Simulation summary

## CNNbTi (R3m)
DFT (PBE) results
volume: 10.5 Å³/atom

## SiGe (Pmma), -2% biaxial strain in the (010) plane
GFN1-xTB (tight binding) results
volume: 22.6 Å³/atom

## δ-NNb
r2SCAN meta-GGA results
volume: 10.7 Å³/atom
experiment: volume 10.57 Å³/atom (diffraction)

## 2H-CSi (P6_3mc), biaxial ε∥ = +1%, (11-20) plane
MEAM (force field) results
volume: 10.5 Å³/atom
experiment: unstrained CSi (P63mc): volume 10.34 Å³/atom (diffraction)

## Mo2Si8TaW (Cmm2), P = 6 GPa
DFT (PBE) results
volume: 13.5 Å³/atom

## Br3Cl3Ge2Rb2 (P-4m2)
DFT-LDA results
volume: 28.8 Å³/atom

## Be2NiZnAl2 (Pm), at 8 GPa
MACE-MPA-0 (machine-learned potential) results
volume: 12.2 Å³/atom

## MoN2W (P-3m1), ε_[0001] = +3%, uniaxial
PET-OMat-S (machine-learned potential) results
volume: 10.3 Å³/atom

## Hf3N4Ti3 (R32)
PET-OMat-S (machine-learned potential) results
volume: 12.7 Å³/atom

## Co2Fe3Mn (P4/mmm), biaxial ε∥ = -3%, (001) plane
MEAM (force field) results
volume: 11.6 Å³/atom

## LiMg7 (P-6m2)
AM05 results
volume: 22.1 Å³/atom

## CaFNSr (R3m)
PET-MAD-S 1.6 (machine-learned potential) results
volume: 17.2 Å³/atom

## ZrTiMo4N6 (P-3m1)
SevenNet-0 (machine-learned potential) results
volume: 10.6 Å³/atom

## SeTe2Zn3 (I-4m2), ε_[001] = +1.2%, uniaxial
SevenNet-l3i5 (machine-learned potential) results
volume: 27.6 Å³/atom

## MnSi2Ti (P2_1), ε_[001] = -0.5%, uniaxial
DFT (PBEsol) results
volume: 12.8 Å³/atom

## AlGaP2 (R3m)
r2SCAN meta-GGA results
volume: 20.4 Å³/atom